Simulation summary

Within HSE06, a sheet of ZrTiP2Cl2 (space group Pm) (2 layers) (remark: doubtful) is found to have an E_vac − E_CBM of 5.07 eV.
Within PBEsol, neutral boron at an interstitial site in hexagonal La-Pt compound LaPt5 (space group #191) (36-atom cell, La-rich) (remark: doubtful) is found to have a defect formation enthalpy ΔHf of 1.40 eV.
Within HSE06, MgSnN2 (space group R3m) is found to have a calculated lowest direct bandgap of 0.714 eV. In experiments on MgSnN2 (alloy, Fm-3m), the band gap is 2.3 eV.
Within GFN1-xTB (tight binding), monoclinic In4PAs3 (space group #8) is found to have a volume of 27.7 Å³ per atom.